DFT results

HgSbSe2 (P3m1) by DFT (PBE) → mean atomic volume 35.2 A^3/atom
Cr3Fe3Ni2C2 (P-4m2), ε_[110] = -0.8%, uniaxial by DFT (PBEsol) (remark: doubtful) → lattice parameter along the a axis 3.719 Å, length of lattice vector c 7.479 Å, density 7.466 g cm⁻³, average nearest-neighbour interatomic distance 2.008 Å, shortest Ni nearest-neighbour distance 2.590 Å, largest Ni–ligand distance in the first coordination shell 2.685 Å
RbAu5 (P6/mmm) by DFT (r2SCAN) → density 13.44 g cm⁻³, average nearest-neighbour interatomic distance 2.895 Å, lattice parameter along the a axis 5.848 Å, ⟨d⟩ from the Rb site to its 18 NNs 3.578 Å [expt.: a = 5.762, c = 4.442 Å (diffraction)]
TaNb2P3 (C2/m) by DFT (PBEsol) → N(E) within ~0.4 eV of EF 0.579 states/eV per atom
4H-SiC, -2.4% biaxial strain parallel to (0001) by DFT (PBEsol) → reciprocal of the direction-averaged inverse hole effective mass 0.741 m0, strain-induced change in total energy 23.57 meV/atom, mean biaxial stress (tension positive) -15.82 GPa [expt.: unstrained SiC (4H, P63mc): hole mass = 1 m_e (300 K)]
ZrNi6Si6 (P6/mmm) by MACE-MPA-0 (machine-learned potential) (remark: without LO-TO splitting) → maximum zone-center phonon frequency (no LO-TO splitting) 441 cm-1
ordered Hf0.5Zr0.5O2 (Cmmm), applied [100]–[010] shear of +6.75% by DFT (PBE) → computed direct gap Eg,dir 3.614 eV
MnFeF5 (C2/c) by PBE+U → net magnetic moment μ 0.00 μB per atom
AgIn3 (I4/mmm) by DFT-LDA → N(E) within ~0.2 eV of EF 0.409 states/eV per atom, average Fermi velocity 12.79 10⁵ m/s
Mn2Fe3Ni5 (P2/m), under biaxial strain of +3% in the (001) plane, other dimensions fixed by DFT (PBE) → N(E) within ~0.2 eV of EF 0.726 states/eV per atom, spin polarization around the Fermi energy -45.61 %, max. atomic spin moment ms 3.438 Bohr magnetons, strain-induced change in total energy 22.76 meV/atom, mean biaxial stress (tension positive) 9.525 GPa
ordered Mg0.5Hg0.5I2 (P-4m2), -1.5% biaxial strain parallel to (001) by PBE+D3(BJ) → out-of-plane strain ε⊥ for the (001) orientation 1.928 %
SbNbBi2I2 (P-6m2) by PBE+D3(BJ) → formation energy from the elements 0.04 eV atom⁻¹